First-principles data

PtZrSe₄ [C2/m, monoclinic] by PET-MAD-S 1.6+D3(BJ) (machine-learned potential) -> average volume per atom 23.7 A^3/atom
TiNaCs₂Cl₆ [Fm3̄m, cubic] by r2SCAN -> average volume per atom 28.2 A^3/atom
BaCuAg2In [I4mm] by PBEsol -> average volume per atom 23.4 A^3/atom
WSiGe [P3₂12, trigonal] by SCAN -> average volume per atom 14.0 A^3/atom
NbMo2SSe5 [Cm] by GFN1-xTB (tight binding) -> average volume per atom 18.4 A^3/atom
NiAu4Zn3 [P4/mmm] by PBEsol -> average volume per atom 14.8 A^3/atom
Pd₈CoMn₂ [C2/m, monoclinic] by PBEsol -> average volume per atom 14.1 A^3/atom
In₂SrGe₂O₈ [P3̄, trigonal] by MACE-MPA-0 (machine-learned potential) -> average volume per atom 17.6 A^3/atom
double perovskite ZrLa₂MgO₆ by HSE06 -> average volume per atom 13.2 A^3/atom
ordered Cs₀.₅K₀.₅HfTe₂ [Pm, monoclinic] by HSE06 -> average volume per atom 32.6 A^3/atom
ordered MgS₀.₂Te₀.₄Se₀.₄ [Cm, monoclinic] by PBEsol -> average volume per atom 28.0 A^3/atom
CsRbSrSn2S4 [Cm] by PET-OMAD-S (machine-learned potential) -> average volume per atom 30.3 A^3/atom
Sr3GeO [Pnma] by r2SCAN -> average volume per atom 25.9 A^3/atom; vs experimental value: volume = 25.73 Å³/atom (diffraction)
PtIrNb₂Ca [Fmm2, orthorhombic] by r2SCAN -> average volume per atom 21.0 A^3/atom
MnBa₂Si₃ [Fmmm, orthorhombic] by r2SCAN+rVV10 -> average volume per atom 26.3 A^3/atom
Ru₂Mn₂ScLuSi₄ [C222, orthorhombic] by PET-OMat-S (machine-learned potential) -> average volume per atom 15.7 A^3/atom
vanadium(II) oxide (VO) [P4/nmm, tetragonal] by r2SCAN -> average volume per atom 8.8 A^3/atom; vs experimental value: VO (Fm-3m): volume = 8.57 Å³/atom (diffraction)
NiCO5 [P1] by rVV10 -> average volume per atom 11.2 A^3/atom
ordered In₂Hf₀.₅Ti₀.₅Se₃ [Pm, monoclinic] by rev-vdW-DF2 -> average volume per atom 26.2 A^3/atom
Ni₅CoPtFe₂ [Cm, monoclinic] by EAM (force field) -> average volume per atom 11.2 A^3/atom
CaCu4P2 [P2/m] by PBEsol -> average volume per atom 14.0 A^3/atom
Y₃PAs₂ [Immm, orthorhombic] by r2SCAN -> average volume per atom 24.1 A^3/atom
SrInGaO4 [Imma] by MACE-MPA-0 (machine-learned potential) -> average volume per atom 14.4 A^3/atom
CoSr₃C₃P₂N [Pm, monoclinic] by r2SCAN50 -> average volume per atom 20.9 A^3/atom